A neutral As interstitial in InGa3As4 (P-43m) (32-atom cell, from the pure elements) was studied in r2SCAN+D3(BJ)-ATM (remark: doubtful: it includes the strain energy of another functional's geometry), where its formation energy equals 3.14 eV.

Within DFT (PBE), a sheet of SnPb3Se4 (remark: doubtful: it includes the strain energy of another functional's geometry) is found to have a formation energy of -0.47 eV/atom.

Within DFT (PBE), a 2D sheet of W3MoS4Se4 (remark: doubtful) is found to have an ionization energy of 5.84 eV.

the zinc-blende GaN (110) surface (4.8 Å film) was studied in HSE06@PBE, where its ionization energy equals 6.45 eV. When GaN (P63mc) is measured, the ionisation energy is 7.5 eV (p-type; sum of electron affinity and band gap).

A neutral missing O atom (v_O) (site 1 of 2) in GeSiO4 (C2221, no. 20) (24-atom cell) was studied in revTPSS, where its calculated widest gap near the Fermi level equals 4.551 eV and its calculated gap between filled and empty levels equals 4.551 eV.

A neutral Mo-on-S antisite (Mo_S) (3-fold site) in MoS3 (Imma, no. 74) (32-atom cell, Mo-rich) was studied in DFT (PBEsol), where its formation energy equals 0.99 eV.

Ga4Te3S (P3m1) was studied in PBE+D3(BJ), where its lattice constant a equals 3.976 Å and its lattice constant c equals 16.36 Å.

MoCrO5S (Pm) was studied in PBE+D3(BJ), where its calculated smallest direct gap equals 1.245 eV.

Within PBE+D3(BJ), a 2D sheet of Ge2AsP (Cm, no. 8) (2 layers) (remark: doubtful) is found to have an electron affinity of 4.09 eV.

Within HSE06@PBE, Ga3AlN4 (Cm) is found to have a calculated band gap of 3.49 eV. Experimentally, Al0.25Ga0.75N (alloy) has an optical gap of 4.2 eV (film, nanostructure, 10 K, approximate absorption edge, waveguide layer in GaN quantum dot heterostructure, photoluminescence excitation).

Within vdW-DF-C09, a 2D sheet of TaSSe (P63mc, no. 186) (4 layers) (remark: doubtful) is found to have a work function of 5.74 eV.

A 2D sheet of Mo3Se5Te (Cm, no. 8) (1 layer) was studied in r2SCAN+D3(BJ), where its mean distance to the nearest neighbour equals 2.547 Å, its height between the outermost atoms equals 3.565 Å, its lattice constant a equals 3.343 Å and its lattice constant b equals 17.34 Å.

Al2Ga3As5 (Cm, no. 8) was studied in DFT (PBE), where its formation energy equals -0.42 eV/atom.

Within DFT (PBEsol), SrCsICl2 (P4mm, no. 99) (remark: doubtful: it includes the strain energy of another functional's geometry) is found to have a formation energy of -2.16 eV/atom.

Al6Cu5Ir (Pmmm, no. 47) was studied in DFT (r2SCAN), where its lattice constant a equals 2.962 Å, its lattice constant b equals 6.031 Å and its lattice constant c equals 8.731 Å.

the Zn3S2Se (010) surface (Imm2, no. 44) (11.6 Å film) was studied in DFT (PBEsol), where its calculated smallest direct gap equals 1.963 eV.

Within DFT (r2SCAN), the (110) surface of MnCoPdNi (Pmm2) (4.2 Å film) is found to have a net magnetic moment of 1.81 μB/atom.

the ZnCd2S2Se (100) surface (Imm2, no. 44) (6.1 Å film) was studied in hybrid DFT (HSE06), where its electron affinity equals 3.58 eV.

A neutral missing Mg atom (v_Mg) (next to 1 S and 3 Te) in Mg2STe (P3m1, no. 156) (36-atom cell) was studied in DFT (r2SCAN) (remark: doubtful), where its net spin moment of the cell equals 0.222 μB and its largest spin moment on one atom equals 0.038 μB.

Within DFT (PBEsol), the (11-20) surface of CdCrSe2 (R3m) (4.2 Å film) is found to have a surface energy of 0.32 J/m2.

Zn at the In position (Zn_In) (site 1 of 2) in GaIn3Te4 (P-1, no. 2) (1 in 12) was studied in DFT (r2SCAN), where its density of states within about 0.4 eV of the Fermi level equals 0.372 states/eV per atom.

Within DFT-LDA, CdZn3O4 (P3m1) (remark: doubtful: it includes the strain energy of another functional's geometry) is found to have a formation energy of -1.44 eV/atom.

Within DFT (r2SCAN), the (110) surface of Hf6Al2CN (C2/m) (12.7 Å film) is found to have a density of states within about 0.2 eV of the Fermi level of 0.671 states/eV per atom.

A 2D sheet of Hf3SeS5 (P31m, no. 157) (2 layers) was studied in PBE+D3(BJ), where its calculated band gap equals 0.98 eV. Experimentally, bulk Hf3SeS5 (alloy, P-3m1) has a band gap of 1.73 eV (300 K, optical absorption edge).

Within DFT (r2SCAN), Bi at the Te position (Bi_Te) (next to 1 Ag, 1 Al and 2 Cd) in AlCd2AgTe4 (Pmm2, no. 25) (1 in 16) (remark: doubtful) is found to have a density of states within about 0.4 eV of the Fermi level of 0.130 states/eV per atom.

Within DFT (r2SCAN), a neutral Au vacancy in AuTl2 (I4/mcm) (24-atom cell) is found to have a mean outward shift of the defect site's first shell of neighbours of -0.085 Å and a largest shift of a host atom of 0.088 Å.

Within GLLB-SC, Ge2SSe (P21/m, no. 11) is found to have a mean electron effective mass of 0.27 m_e.

Cd4HgTe5 (R3m) was studied in MACE-MPA-0 (machine-learned potential), where its elastic constant C44 equals 10.49 GPa.

Within DFT (PBEsol), Zr2TiHfSr4O12 (P4/m, no. 83) is found to have a calculated band gap of 2.77 eV.

Within DFT (PBE), Ag3Mg (I4/mmm, no. 139) (remark: doubtful: it includes the strain energy of another functional's geometry) is found to have a formation energy of -0.15 eV/atom.

A neutral Zr-on-Hf antisite (Zr_Hf) (site 2 of 2) in ZrHf3O8 (P-42m, no. 111) (24-atom cell) was studied in HSE06@PBE, where its calculated widest gap near the Fermi level equals 6.317 eV and its calculated gap between filled and empty levels equals 6.317 eV.

Al2YN3 (P-3m1, no. 164) was studied in hybrid DFT (HSE06), where its calculated widest gap near the Fermi level equals 1.671 eV and its calculated gap between filled and empty levels equals 1.671 eV.